Q: What does PBEsol give for CaSc2O4 (Pnma) (at 5 GPa)?
A: The volume is 11.3 Å³/atom.
In experiments on CaSc2O4 (Pnma) at ambient pressure, the volume is 12.20 Å³/atom (diffraction).

Task: estimate the r²SCAN-L result for Ga2Pt2ScAg (No. 164).
Answer: volume 16.7 Å³/atom

Q: What does MACE-MPA-0 (machine-learned potential) give for ZnPdRuMg2 (No. 44) (remark: doubtful: it relaxed to a cell whose proportions differ from the given one's by over 8%)?
A: The volume is 17.5 Å³/atom.

Task: estimate the revTPSS result for Sr3Ta2ZrO9 (P-3m1).
Answer: volume 13.6 Å³/atom

Q: What does r²SCAN give for ZrMnSb (P4/nmm)?
A: The volume is 19.0 Å³/atom.

Q: What does HSE06 give for CoAu3Sn4 (P-3m1)?
A: The volume is 20.9 Å³/atom.

Q: What does HSE06+D3 give for Ga7AlTeSe7 (P3m1) (+0.5% uniaxial strain along [1-100])?
A: The volume is 25.9 Å³/atom.

Q: What does MACE-MPA-0+D3(BJ) (machine-learned potential) give for AlGa7Se5S3 (No. 156) (at 2 gigapascals)?
A: The volume is 22.4 Å³/atom.

Q: What does PBEsol+D3(BJ) give for In4Bi (P-3m1)?
A: The volume is 25.3 Å³/atom.

Task: estimate the r²SCAN result for TaTiBa2O6 (No. 225) (at 1.5 gigapascals).
Answer: volume 13.2 Å³/atom

Q: What does HSE03 give for WY2 (No. 139) (at 2 gigapascals)?
A: The volume is 25.6 Å³/atom.

Q: What does HSEsol give for Rh4LaCaGe4 (No. 123)?
A: The volume is 17.7 Å³/atom.

Q: What does r²SCAN give for Pu2C3-type Y2C3 (uniaxial [001] strain of +1.6%)?
A: The volume is 14.1 Å³/atom.

Q: What does HSE12s give for InZnTi (No. 194)?
A: The volume is 17.6 Å³/atom.

Task: estimate the r²SCAN+rVV10 result for VPt2S6 (P-3m1) (at 8 GPa).
Answer: volume 16.2 Å³/atom

Task: estimate the EAM (force field) result for Al6PtCo5 (No. 65).
Answer: volume 13.2 Å³/atom